DFT results

With MACE-MPA-0 (machine-learned potential), we obtain for B2 IrAl in Pm-3m (-1% uniaxial strain along [111]) an energy relative to the unstrained cell of 1.528 meV/atom and a uniaxial stress, positive in tension of -3.652 GPa.
With SCAN, we obtain for GeSe (germanium selenide) in F-43m (remark: doubtful: it includes the strain energy of another functional's geometry) an energy relative to the rocksalt structure of 273.8 meV/atom.
With DFT-r2SCAN, we obtain for Al2PtTi in Fm-3m a bulk modulus of 154 GPa.
Calculations on S in P3221 (-0.75% biaxial strain in the (0001) plane) with rev-vdW-DF2 yield a hole mass (harmonic mean over directions) of 1.485 m_e, an energy relative to the unstrained cell of 0.317 meV/atom and a mean in-plane stress, positive in tension of -0.204 GPa.
With PBE+D3(BJ), we obtain for Ga2In6Se5S3 in Pm (-1.6% biaxial strain in the (001) plane) a lattice constant a of 6.658 Å, a lattice constant b of 3.833 Å, a lattice constant c of 16.60 Å, a density of 5.170 g/cm³, a mean distance to the nearest neighbour of 2.507 Å and a shortest distance from In to its first shell of neighbours of 2.504 Å.
Calculations on MnLaSi in P4/nmm (spins alternating (100) planes) with DFT-r2SCAN yield a density of states within about 0.4 eV of the Fermi level of 0.559 states/eV per atom and a largest spin moment on one atom of 3.329 μB. Measurements on MnLaSi (P4/nmm) find an ordered moment of 3.27 μB (powder, for Mn, 1.4 K, neutron diffraction).
Calculations on TaWMo2Se8 in Pmm2 with DFT-PBE (remark: doubtful: it includes the strain energy of another functional's geometry) yield a formation energy of -0.7 eV/atom.
Calculations on ordered Sn0.5Ge1.5Pb in I-4m2 (+4.5% uniaxial strain along [100]) with TPSS yield a density of states within about 0.2 eV of the Fermi level of 0.156 states/eV per atom, an energy relative to the unstrained cell of 10.44 meV/atom and a uniaxial stress, positive in tension of 2.295 GPa.
With r2SCAN+D3(BJ), we obtain for an ultrathin sheet of ScAsSe2Te (on the lattice of ScSbSe2Te) (remark: doubtful) an ionization potential of 5.1 eV.
With WC, we obtain for TiGeN2O in Cc (+2.25% shear strain between [001] and [100]) (remark: doubtful) an electron effective mass of 2.14 m_e.
With DFT-PBEsol, we obtain for ordered Mg0.5Zn0.5O in Cm (-1% biaxial strain in the (010) plane) (remark: doubtful) a hole mass (harmonic mean over directions) of 0.896 m_e.
With PET-OMat-S (machine-learned potential), we obtain for K2TlIn in F-43m a volume of 35 Å³/atom.
Calculations on ordered Ge0.25Si0.75O2 in C2 (+4.5% biaxial strain in the (001) plane) with HSE06@PBE yield a calculated band gap of 6.3 eV.
Calculations on an ultrathin sheet of C (carbon) with DFT-PBE yield a lattice constant a of 2.466 Å, a mean distance to the nearest neighbour of 1.424 Å and a height between the outermost atoms of 0.000 Å.
Calculations on Li2TiF6 in P42/mnm (-1.5% uniaxial strain along [100]) with DFT-PBE yield a static dielectric constant of 11.
Calculations on Sr2LaNbO6 in Pmm2 (-3% biaxial strain in the (001) plane) with DFT-PBEsol (remark: doubtful) yield a hole mass (harmonic mean over directions) of 2.787 m_e.
Calculations on Sc2InAlO6 in R3 (-1% biaxial strain in the (0001) plane) with DFT-r2SCAN yield a volume of 11 Å³/atom.
Calculations on an ultrathin sheet of CdSeMoO6 (+1.5% biaxial strain in its plane) with DFT-PBEsol yield an electron affinity of 5.1 eV.
Calculations on ZnPtSi2 in P-3m1 with SevenNet-0 (machine-learned potential) yield a formation energy of -0.3 eV/atom.
With SevenNet-l3i5 (machine-learned potential), we obtain for ordered RuGe0.25Si0.75 in R3 a shear modulus (Hill average) of 52.60 GPa, a Young's modulus (Hill average) of 139.8 GPa, an elastic constant C11 of 233.4 GPa, an elastic constant C12 of 98.34 GPa, an elastic constant C13 of 75.52 GPa and an elastic constant C33 of 256.3 GPa.
Calculations on an ultrathin sheet of MoNbTe4 (-0.5% biaxial strain in its plane) with DFT-PBEsol yield a work function of 4.9 eV.
Calculations on Cd3S2Se in Imm2 with Stillinger-Weber (force field) yield a shear modulus (Hill average) of 37.78 GPa, a Young's modulus (Hill average) of 93.25 GPa, a Poisson's ratio (Hill average) of 0.234, a longitudinal speed of sound in a polycrystal of 4.592 km/s, a transverse speed of sound in a polycrystal of 2.705 km/s and an elastic Debye temperature of 302.2 K.
With GFN1-xTB (tight binding), we obtain for PbSi3C2Ge2 in Cm (+1% biaxial strain in the (001) plane) a density of states within about 0.2 eV of the Fermi level of 0.195 states/eV per atom.
Calculations on damiaoite (In2Pt) with DFT-PBEsol yield a formation energy of -0.5 eV/atom.